DFT results

Fe3InO6 in Cm / r²SCAN+U / volume 11.2 Å³/atom
AgPtAuO2 in P2/m / r²SCAN / volume 13.7 Å³/atom
Nb3N in C2/m / r²SCAN / volume 15.0 Å³/atom
BiInNbTe5 in P3 / r²SCAN+rVV10 / volume 33.3 Å³/atom
Mn2MoO6 in P-1 / r²SCAN+U / volume 11.0 Å³/atom
Zn3MoO5 in P1 / r²SCAN / volume 11.5 Å³/atom
CrNb5O4 in P4/mmm / r²SCAN / volume 13.1 Å³/atom
alpha-Co2Si / r²SCAN / volume 10.4 Å³/atom; vs observed: volume 10.89 Å³/atom (diffraction)
LaHfO in P21/m / r²SCAN / volume 24.9 Å³/atom
Ti6Fe24AlSi17 in Immm / r²SCAN / volume 10.7 Å³/atom
SrTa3Au in Pmma / r²SCAN / volume 23.0 Å³/atom
YScMnNiIr in Cm / r²SCAN / volume 18.3 Å³/atom
GeMoSe5 in R3m / r²SCAN+rVV10 / volume 21.8 Å³/atom
Ni5B3 in P-1 / r²SCAN / volume 8.4 Å³/atom
ordered Cu2Te0.5Se2.5 in Pmmn / r²SCAN / volume 21.0 Å³/atom
Ir3BSb in P-1 / r²SCAN+rVV10 / volume 15.6 Å³/atom
Co5Pd3 in P4/mmm / r²SCAN / volume 12.5 Å³/atom
LaMnSi2 in Cmcm / r²SCAN / volume 19.6 Å³/atom; vs observed: volume 18.86 Å³/atom (293 K, diffraction)
Sr4CoFeN4 in P21/m / r²SCAN / volume 18.5 Å³/atom
Y3InN4 in Pm-3m / r²SCAN / volume 14.2 Å³/atom
Ca2MnTc3O9 in Pnma / HSE / volume 11.2 Å³/atom
Sn2WO7 in P21 / r²SCAN+rVV10 / volume 12.0 Å³/atom
MnNbMo6S16 in P-6m2 / r²SCAN / volume 18.8 Å³/atom
TaMoMn2 in Fm-3m / r²SCAN / volume 13.6 Å³/atom
Ti3NbAs5 in P-62m / r²SCAN+rVV10 / volume 17.5 Å³/atom
LiLaGe in P63mc / r²SCAN / volume 23.6 Å³/atom
AlSn2Se5F in P2/m / r²SCAN+rVV10 / volume 24.0 Å³/atom
Ga3N2 in Cmc21 / r²SCAN / volume 12.8 Å³/atom
Au2ZrTiO5 in P-1 / r²SCAN+U / volume 14.6 Å³/atom
spinel BeP2N4 / HSE / volume 7.5 Å³/atom
YCoTi2N4 in P21/m / r²SCAN / volume 10.2 Å³/atom
N2S3Cl in Pbca / HSE06+D3 / volume 18.7 Å³/atom; vs observed: volume 19.44 Å³/atom (diffraction)